compound & space group & case & functional & remark & result & measured \\
\hline
BeFeN2 & Pna2_1 & - & r2SCAN & - & net spin moment 0.00 μB/atom & - \\
CeCoZn & Pnma & - & r2SCAN & - & ΔHf -0.18 eV per atom & - \\
NaMnAs & P4/nmm & transition: Néel & PBE linear response, Monte Carlo & - & antiferromagnetic ordering temperature T_N from linear-response exchange parameters 355 K & - \\
RbCuCdS2 & P3m1 & spin polarization neglected & r2SCAN & - & theoretical smallest direct band-gap energy Eg,dir 0.50 eV & - \\
Tc3N2 & R-3m & - & r2SCAN & - & net spin moment 0.00 μB/atom & - \\
WMoO3 & R3c & - & r2SCAN+U & - & highest magnetic moment on any atom 1.64 μ_B; μ_0M_s 0.00 T & - \\
ScP3O9 & Cc & - & r2SCAN+rVV10 & - & calculated density 2.78 g cm⁻³; decomposition energy (negative if stable) -64 meV/atom; atomization energy per atom 5.83 eV per atom & ScP3O9 (I-43d): density 2.48 g/cm³ \\
NiPt4Ga3 & Pbam & - & PBE & - & ΔHf -0.52 eV per atom & - \\
NaCuPdO4 & P2/m & - & r2SCAN & - & calculated density 4.68 g cm⁻³; decomposition energy (negative if stable) 44 meV/atom; atomization energy per atom 3.75 eV per atom; DOS at EF 0.28 per eV per atom & - \\
ErBr3 & R-3 & - & vdW-DF3-opt2 & 4f levels left out & theoretical smallest direct band-gap energy Eg,dir 4.02 eV & - \\
CsCd3AlTe5 & Cm & - & r2SCAN & - & calculated density 5.20 g cm⁻³; decomposition energy (negative if stable) 67 meV/atom; atomization energy per atom 2.56 eV per atom & - \\
YbIF & P4/nmm & - & PBE & - & net spin moment 0.00 μB/atom & - \\
Ra4TiSi3O12 & P1 & - & HSE06 & - & theoretical smallest direct band-gap energy Eg,dir 5.48 eV; calculated density 5.75 g cm⁻³; decomposition energy (negative if stable) 19 meV/atom & - \\
CsPTeO6 & P312 & - & r2SCAN+rVV10 & - & modulus of elasticity in shear 36 GPa; E 92 GPa & - \\
Li2GeO3 & P-1 & - & r2SCAN & - & atomic volume 10.9 Å3/atom & Li2GeO3 (Cmc21): volume 10.66 Å³/atom (diffraction) \\
Cs2WS4 & Ama2 & - & r2SCAN+rVV10 & - & net spin moment 0.00 μB/atom & - \\
Ac2Ti2O7 & Cmc2_1 & - & r2SCAN & - & calculated density 7.51 g cm⁻³; atomization energy per atom 6.94 eV per atom & - \\
DyNi4B4 & P42/nmc & - & PBE & - & ΔHf -0.45 eV per atom & - \\
CoSiO3 & P2_1 & - & r2SCAN+U & - & net spin moment 0.00 μB/atom & - \\
Na4Cu6O5 & P-62c & - & r2SCAN & - & theoretical bandgap 1.13 eV & - \\
KPdF4 & C2/c & - & r2SCAN+rVV10 & - & calculated density 4.29 g cm⁻³; decomposition energy (negative if stable) 42 meV/atom; atomization energy per atom 3.58 eV per atom & - \\
Cr3C2N & R-3m & - & PBE & - & atomic volume 8.2 Å3/atom & - \\
VMoC2 & P6_3/mmc & - & r2SCAN & - & net spin moment 0.00 μB/atom & - \\
CuTiS2 & R3m & - & r2SCAN+rVV10 & - & ΔHf -1.13 eV per atom & - \\
Tl2S & P31m & start: r²SCAN & G0W0@r2SCAN & - & minimum direct gap from r²SCAN-based G₀W₀ 1.75 eV; energy difference between the lowest direct and fundamental quasiparticle gaps (G₀W₀, r²SCAN starting point) 0.24 eV & Tl2S (R-3): band gap 1.2 eV \\
Ti2O3 & Immm & bands: r2scan, kelvin: 600 & r2SCAN+DMFT on the frontier bands at 600 K & - & instantaneous m_loc along one axis (DMFT, frontier bands) 0.98 μ_B & - \\
CuPtO2 & Pmna & - & PBE & - & net spin moment 0.00 μB/atom & - \\
Rb2AgVS4 & Fddd & - & r2SCAN & - & calculated density 3.32 g cm⁻³; decomposition energy (negative if stable) 29 meV/atom; atomization energy per atom 3.71 eV per atom & - \\
Zr6FeTe2 & P-62m & - & r2SCAN & - & net spin moment 0.15 μB/atom & - \\
KNa5Bi2 & P4/mmm & element: Na & r2SCAN+rVV10 & - & mean binding energy of sodium atoms occupying interstitial voids -0.28 eV per atom; mean sodium intercalation potential -0.28 V; relative volume change on filling with sodium 70.7 %; sodium atoms accommodated per host formula unit 4; energy above competing phases after full Na insertion 100 meV/atom & - \\
AgCuIBr & R3m & - & r2SCAN+rVV10 & - & ΔHf -0.30 eV per atom & - \\
LiGdO2 & R-3m & - & PBE & - & calculated density 6.27 g cm⁻³; decomposition energy (negative if stable) 118 meV/atom; atomization energy per atom 5.63 eV per atom & - \\